{"compound": "Mo₂SSeTe₂", "space_group": "P3m1", "system": "Te_S⁰ center, 24-atom cell, chemical potentials of the pure elements", "method": "PBE+D3(BJ)", "formation energy [eV]": 1.08}
{"compound": "ZrN", "space_group": "P6₃/mmc", "method": "DFT (PBEsol)", "remark": "doubtful", "mean Fermi velocity [10⁵ m/s]": 4.914}
{"compound": "C54 TiSi2", "space_group": "Fddd", "system": "(100) surface, 3.6 Å film", "method": "PET-OMAD-S (machine-learned potential)", "surface energy [J/m²]": 2.15}
{"compound": "CdCl2", "space_group": "P-4m2", "system": "sheet, 4 layers", "method": "PBE+D3(BJ)", "cleavage energy [J/m²]": 0.19}
{"compound": "BeCd5", "space_group": "R32", "method": "DFT (PBEsol)", "density [g/cm³]": 8.358, "mean distance to the nearest neighbour [Å]": 2.875, "lattice constant a [Å]": 5.361, "lattice constant c [Å]": 13.68, "mean distance from Be to its 12 nearest neighbours [Å]": 2.977, "mean distance from Cd to its 12 nearest neighbours [Å]": 3.004}
{"compound": "rock-salt PbTe", "space_group": "Fm3̄m", "system": "(001) surface, 19.7 Å thick", "method": "r2SCAN+rVV10", "computed band gap [eV]": 1.32, "experiment": "bulk PbTe (rock salt, Fm-3m): band gap = 0.31 eV (300 K)"}
{"compound": "high-temperature tetragonal NbPO₅", "system": "V_Nb⁰ center, cell size N_atoms = 28", "method": "HSEsol", "computed widest gap near the Fermi level [eV]": 1.998, "computed gap between filled and empty levels [eV]": 0.359, "net spin moment of the cell [μB]": 5, "largest spin moment on one atom [μB]": 1.495}
{"compound": "BaSrNb₂O₆", "space_group": "Fm3̄m", "system": "V_O⁰ center, cell size N_atoms = 30", "method": "DFT (PBE)", "mean outward shift of the defect site's first shell of neighbours [Å]": -0.001, "largest shift of a host atom [Å]": 0.011}
{"compound": "wurtzite ZnO", "space_group": "P6₃mc", "method": "rigid-ion Morse (force field)", "volume [Å³ per atom]": 11.6, "experiment": "volume = 11.90 Å³/atom (293 K, diffraction)"}
{"compound": "Li₂GeO₃", "space_group": "Cmc2₁", "system": "(100) surface, 4.8 Å thick", "method": "DFT (r2SCAN)", "surface energy [J/m²]": 0.67}
{"compound": "Bi2Sb2Se3TeS2", "space_group": "Cm", "method": "PBE+D3(BJ)", "density [g/cm³]": 6.625, "mean distance to the nearest neighbour [Å]": 2.823, "lattice constant a [Å]": 19.19, "lattice constant b [Å]": 4.080, "lattice constant c [Å]": 7.035, "β of the conventional cell [°]": 97.04}
{"compound": "TiAl", "space_group": "P-6m2", "system": "(11-20) surface, 7.1 Å film", "method": "DFT (r2SCAN)", "work function [eV]": 3.39}
{"compound": "NbSeTe", "space_group": "P6₃mc", "system": "2D slab, 1 ML", "method": "DFT-LDA", "remark": "doubtful", "work function [eV]": 5.32}
{"compound": "ordered Ta₀.₅Nb₀.₅Co₂", "space_group": "F4̄3m", "system": "Ta_Co⁰ center, cell size N_atoms = 24", "method": "LAK", "density of states within about 0.4 eV of the Fermi level [states/eV per atom]": 0.818, "spin polarisation near the Fermi level [%]": -11.00, "largest spin moment on one atom [μB]": 1.718}
{"compound": "Pd₂Ni₃", "space_group": "Immm", "method": "DFT (PBEsol)", "density of states within about 0.2 eV of the Fermi level [states/eV per atom]": 1.687, "spin polarisation near the Fermi level [%]": -80.80, "largest spin moment on one atom [μB]": 0.785}
{"compound": "Lu2CoAl8", "space_group": "Cmmm", "system": "Ti substituting for Lu, 1 in 6", "method": "SevenNet-l3i5 (machine-learned potential)", "substitution energy [eV]": 0.22}
{"compound": "ZrTaTe4", "space_group": "P-3m1", "system": "Nb substituting for Ta, 1 in 4", "method": "rev-vdW-DF2", "density of states within about 0.4 eV of the Fermi level [states/eV per atom]": 0.505}
{"compound": "ordered Hf₀.₅Ti₀.₅O₂", "space_group": "I4̄m2", "system": "(100) surface, 3.9 Å thick", "method": "hybrid DFT (HSE06)", "ionization energy [eV]": 8.32}
{"compound": "C15 YIr₂", "space_group": "Fd3̄m", "system": "Ni_Ir center, 1 of 16 replaced", "method": "DFT (PBE)", "remark": "doubtful: it includes the strain energy of another functional's geometry", "substitution energy [eV]": 0.24}
{"compound": "Sn₃Se₂S₄", "space_group": "P1̄", "method": "MACE-MPA-0+D3(BJ) (machine-learned potential)", "bulk modulus [GPa]": 38}
{"compound": "wurtzite CdTe", "space_group": "P6₃mc", "system": "Cuᵢ⁰ center, in the tellurium-rich limit, using a cell of 36 atoms", "method": "PBE+D3(BJ)", "remark": "doubtful: it includes the strain energy of another functional's geometry", "formation energy [eV]": 2.28}
{"compound": "ordered Mg₀.₂Zn₀.₈S", "space_group": "R3m", "system": "(112̄0) surface, 7.8 Å thick", "method": "r2SCAN+rVV10", "electron affinity [eV]": 3.20}
{"compound": "Ti₆GaAl₅", "space_group": "C2/m", "method": "PET-MAD-S 1.6 (machine-learned potential)", "shear modulus (Hill average) [GPa]": 72.10, "Young's modulus (Hill average) [GPa]": 178.5}
{"compound": "GaAl₃P₃As", "space_group": "Pmm2", "method": "PBEsol+D3(BJ)", "computed widest gap near the Fermi level [eV]": 1.314, "computed gap between filled and empty levels [eV]": 1.314}